[GGA-PBEsol] Ni: elastic constant C12 = 183.2 GPa, elastic constant C44 = 148.8 GPa, largest spin moment on one atom = 0.653 μB, Poisson's ratio (Hill average) = 0.296, longitudinal speed of sound in a polycrystal = 6.282 km/s, transverse speed of sound in a polycrystal = 3.383 km/s; vs experiment: C12 147.3 GPa (fcc), C44 118.5 GPa (single crystal, magnetically saturated), ordered moment 0.6 μB (for Ni, reduced to saturation at 0 K), Poisson's ratio 0.31 (fcc, 298 K), longitudinal speed of sound 5.6 km/s (approximate), transverse speed of sound 3.15 km/s
[DFT-LDA] Co [Fm-3m]: elastic constant C12 = 226.2 GPa, elastic constant C44 = 184.5 GPa, largest spin moment on one atom = 1.483 μB, Poisson's ratio (Hill average) = 0.299, longitudinal speed of sound in a polycrystal = 6.761 km/s, transverse speed of sound in a polycrystal = 3.622 km/s; vs experiment: C12 160 GPa (298 K), C44 92 GPa (298 K), Poisson's ratio 0.337 (β (fcc), 298 K); Co (P63/mmc): longitudinal speed of sound 5.88 km/s (293 K), transverse speed of sound 3.1 km/s (293 K); Co (cubic close-packed (fcc), nanocrystalline, Fm-3m): ordered moment 1.8 μB (film, 21.6 nm, for Co, 300 K, SQUID magnetometry)
[r²SCAN] bcc Fe, 2 GPa: elastic constant C12 = 166.8 GPa, elastic constant C44 = 99.23 GPa, largest spin moment on one atom = 2.660 μB, Poisson's ratio (Hill average) = 0.345, longitudinal speed of sound in a polycrystal = 5.888 km/s, transverse speed of sound in a polycrystal = 2.862 km/s; vs experiment: Fe (Im-3m) at ambient pressure: longitudinal speed of sound 5950 m/s (polycrystal, electrolytic), transverse speed of sound 3224 m/s, or 3.224 km/s (293 K); Fe (bcc, Im-3m) at ambient pressure: C44 121.9 GPa, ordered moment 2.2 μB (for Fe, 0 K, neutron diffraction); Fe (α, Im-3m) at ambient pressure: C12 146.5 GPa (single crystal, 293 K, ultrasonic), Poisson's ratio 0.28 (293 K)